DFT results

| compound | symmetry | system | theory | remark | calculated smallest valence-to-conduction band gap at the same k-point [eV] | experimental value |
|---|---|---|---|---|---|---|
| ZrSeTe | - | isolated sheet | HSE06 hybrid DFT | - | 1.476 | - |
| W2MoO9 | Cmmm, orthorhombic | -4.5% biaxial strain parallel to (001), zero out-of-plane strain | HSE06@PBE | - | 2.800 | - |
| SnSiO4 | I41md | - | DFT (PBE) | - | 2.511 | - |
| Ti2CO2 | I-4m2, tetragonal | - | r2SCAN+rVV10 | - | 1.159 | - |
| BaCl2 | P-3m1 | - | HSE06 hybrid DFT | - | 6.265 | - |
| β-tridymite SiO2 | - | +1.2% (0001) biaxial strain | PBE0@PBE | - | 7.867 | unstrained SiO2 (P42/mnm): optical gap = 8.75 eV (single crystal, 290 K, optical absorption threshold) |
| BaSrZr2O6 | Cm, monoclinic | at the lattice parameters of BaSrTi2O6 | DFT (PBEsol) | - | 3.370 | - |
| NaLaZr2O6 | P4/mmm, tetragonal | pressure: 2 GPa | revPBE | - | 3.395 | - |
| ZrGeO4 | P-4m2, tetragonal | - | GW (G₀W₀@PBE) | - | 1.849 | - |
| LaYAl2O6 | R32, rhombohedral | +0.8% (0001) biaxial strain | HSE06@PBE | - | 6.751 | - |
| galena (PbS) | Fm-3m | - | RPBE | - | 0.687 | smallest direct gap = 0.41 eV (rocksalt, 300 K, direct) |
| SrCd3F8 | Pm-3m, cubic | pressure: 8 GPa | LDA (VWN) | - | 3.597 | - |
| ordered GeS0.25Se0.75 | Pm, monoclinic | uniaxial strain ∥ [010]: -0.75% | rev-vdW-DF2 | - | 0.947 | - |
| rutile HfO2 | P4_2/mnm, tetragonal | - | TPSS | - | 4.206 | HfO2 (phase not stated): smallest direct gap = 5.9 eV |
| NaInCl4 | R-3m | - | PBEsol+D3(BJ) | - | 2.486 | - |
| ZnSe | P6_3mc, hexagonal | at the lattice parameters of ZnS | PBE0@PBE | - | 3.925 | unstrained ZnSe (wurtzite, P63mc): band gap = 2.83 eV (300 K, direct) |
| SnO2 | I4/mmm, tetragonal | - | DFT (PBEsol) | - | 1.712 | SnO2 (P42/mnm): optical gap = 3.63 eV (powder, diffuse reflectance) |
| InGaAl2Sb4 | Pmm2 | at 3 GPa | DFT (PBE) | - | 0.647 | - |
| cubic PbZrO3 | - | starting from the Pm-3m structure | HSE06 hybrid DFT | - | 3.486 | - |
| Zn6STe5 | Cm, monoclinic | - | HSE06@PBE | - | 1.540 | - |
| ilmenite-type ZnTiO3 | R-3, rhombohedral | - | r2SCAN meta-GGA | - | 3.482 | band gap = 3.1 eV |
| ordered Ge0.5Si0.5O2 | C2, monoclinic | -1.2% (001) biaxial strain | GLLB-SC | - | 7.421 | - |
| HfSnO4 | Cmmm, orthorhombic | applied [010]–[001] shear of +3% | DFT (PBEsol) | - | 2.285 | - |
| BiSb3Se2Te4 | Cm, monoclinic | - | HSE06@PBE | doubtful: the gap is so narrow that the bands may be crossed or inverted | 0.079 | - |